First-principles data

1. SnGeS2 (P4/mmm): GGA-PBEsol (remark: without LO-TO splitting) ω_max(Γ) 176 1/cm
2. wurtzite silicon carbide, biaxial ε_∥ = +2.4%, (10-10) plane: PET-MAD-S 1.6 (machine-learned potential) (remark: without LO-TO splitting) ω_max(Γ) 795 1/cm [experimental value: unstrained SiC (3-layer polytype, F-43m): highest zone-centre phonon 795 cm⁻¹ (Raman)]
3. RuNiAl2 (P4/mmm), -3% biaxial strain in the (001) plane, other dimensions held: PET-OMat-S (machine-learned potential) (remark: without LO-TO splitting) ω_max(Γ) 395 1/cm
4. Cs2CuBiBr6 (P4/mmm): PET-MAD-S 1.6 (machine-learned potential) (remark: without LO-TO splitting) ω_max(Γ) 152 1/cm
5. MoTe2, sheet, +3.6% biaxial strain in its plane: GGA-PBE (remark: without LO-TO splitting) ω_max(Γ) 278 1/cm
6. SnCsClI2 (Pmmm): PET-OMat-S (machine-learned potential) (remark: without LO-TO splitting) ω_max(Γ) 106 1/cm
7. tin(IV) sulfide, freestanding sheet: PET-OMAD-S (machine-learned potential) (remark: without LO-TO splitting) ω_max(Γ) 351 1/cm
8. magnesium silicon nitride (R3m), biaxial ε_∥ = +3%, (0001) plane: GGA-PBE (remark: without LO-TO splitting) ω_max(Γ) 1002 1/cm [experimental value: unstrained MgSiN2 (wurtzite-derived orthorhombic, Pna21): highest zone-centre phonon 1026 cm⁻¹ (powder, Raman)]
9. zirconium titanate (P-4m2), P = 6 GPa: PET-MAD-S 1.6 (machine-learned potential) (remark: without LO-TO splitting) ω_max(Γ) 706 1/cm [experimental value: ZrTiO4 (zirconium titanate, Zr/Ti disordered, Pbcn) at ambient pressure: highest zone-centre phonon 790 cm⁻¹ (powder, Raman spectroscopy)]
10. titania(B) (C2/m): GGA-PBEsol (remark: without LO-TO splitting) ω_max(Γ) 837 1/cm [experimental value: TiO2 (C2/m): highest zone-centre phonon 857 cm⁻¹ (nanostructure, Raman spectroscopy)]
11. cotunnite-type magnesium hydride: GGA-PBEsol (remark: without LO-TO splitting) ω_max(Γ) 1233 1/cm
12. V3Al3N8 (Pm): SevenNet-l3i5 (machine-learned potential) (remark: without LO-TO splitting) ω_max(Γ) 856 1/cm
13. Ga3AlN4 (P-43m), +0.5% uniaxial strain along [111]: GGA-PBEsol (remark: without LO-TO splitting) ω_max(Γ) 691 1/cm
14. Ruddlesden-Popper strontium orthotitanate (I4/mmm), P = 15 GPa: GGA-PBE (remark: without LO-TO splitting) ω_max(Γ) 625 1/cm [experimental value: Sr2TiO4 (I4/mmm) at ambient pressure: highest zone-centre phonon 578 cm⁻¹ (powder, Raman)]
15. indium(III) phosphate (Cmmm): GGA-PBE (remark: without LO-TO splitting) ω_max(Γ) 820 1/cm
16. Sn3STe2 (P-3m1): GGA-PBE (remark: without LO-TO splitting) ω_max(Γ) 170 1/cm